Simulation summary

| Formula | Space group | Method | Remark | Result | experimental value |
|---|---|---|---|---|---|
| SrMgFe₄O₈ | P2₁ | HSE06 hybrid DFT | - | heat of formation -2.1 eV/atom | - |
| Rb3Y2(AsO4)3 | R-3c | r2SCAN meta-GGA | - | heat of formation -2.3 eV/atom | - |
| BiNi₂TiO₆ | P1 | r²SCAN+U+rVV10 | - | heat of formation -1.8 eV/atom | - |
| CaFeGe | P4/nmm | r2SCAN meta-GGA | - | calculated energy gap 0.0 eV | - |
| CoMnSc₂O₆ | P31m | r²SCAN+U | the magnetic order is undecided | total magnetic moment per atom 0.2 Bohr magnetons per atom | - |
| Hf4Fe7Co | P-62m | r2SCAN meta-GGA | - | μ_0M (r2SCAN) 0.99 T | - |
| NbGe₅ | P2/c | r2SCAN meta-GGA | - | mean atomic volume 20 A^3/atom | - |
| ZnHfRuO₆ | P2₁2₁2₁ | r²SCAN+rVV10 | - | largest local moment 1.04 Bohr magnetons; net magnetization 0.23 T; absolute spin polarisation at the Fermi level 100 %; energy by which FM order is favored over the best competing order 7 meV per magnetic atom | - |
| BeH₂ | Pnma | r2SCAN meta-GGA | - | maximum mass loss as H₂ 18.28 % | - |
| HfO₂ | P4₂/nmc | the RPA on the volume (on r²SCAN's orbitals) | - | RPA equilibrium volume 10.91 A^3/atom | HfO2 (P21/c): volume 11.53 Å³/atom (diffraction) |
| TbInZrS5 | C2/m | r²SCAN+rVV10 | - | heat of formation -1.6 eV/atom | - |
| LiTlGe₇ | P-43m | r2SCAN meta-GGA | - | total magnetic moment per atom 0.0 Bohr magnetons per atom | - |